First-principles data

When NdAgZn2 (Pnma) is calculated with DFT-r2SCAN (remark: 4f levels left out), the calculated band gap is 0.00 eV.

When Mn3TeO6 (#148) is calculated with DFT-HSE06, the calculated band gap is 2.69 eV. Experimentally, it has a band gap of 2.6 eV (powder, UV-vis diffuse reflectance).

When GeSiO4 (#82) is calculated with an optimally tuned hybrid with spin-orbit coupling, the calculated band gap is 9.02 eV.

We ran DFT-HSE06 on Cd2P3Cl (C2/c) and found that its calculated band gap is 1.92 eV. As measured, it has a band gap of 1.87 eV (powder).

When Ga4Sb2S9 (#165) is calculated with DFT-HSE06, the calculated band gap is 0.88 eV.

We ran DFT-HSE06 on AgZn2AlO4 (#121) and found that its calculated band gap is 1.89 eV.

When Mg3MnTe4 (P-3m1) is calculated with r²SCANh, the calculated band gap is 2.29 eV.

When GeSe2 (Fdd2) is calculated with HSE06+D3, the calculated band gap is 2.49 eV. As measured, GeSe2 (amorphous) has an optical gap of 2.18 eV (298 K, Tauc gap).

When Sc3BO6 (#62) is calculated with DD-RSH-CAM, the calculated band gap is 7.73 eV.

We ran r²SCANh on LuWO4 (#13) and found that its calculated band gap is 1.28 eV.

We ran r²SCAN0 on DyTaO4 (#13) (remark: 4f levels left out) and found that its calculated band gap is 6.87 eV.

We ran DFT-HSE06 on Hg2Ge2Sb3P (#5) and found that its calculated band gap is 0.00 eV.

We ran GW (G0W0 from r²SCAN) on Mg5(PO4)3F (#176) and found that its calculated band gap is 9.03 eV.

We ran DFT-HSE06 on Lu2CdO4 (#227) and found that its calculated band gap is 3.83 eV.

When Ca3CdO4 (#221) is calculated with DFT-HSE06, the calculated band gap is 2.62 eV.

We ran r²SCAN+rVV10 on Ba2ZnSe3 (#62) and found that its calculated band gap is 2.12 eV.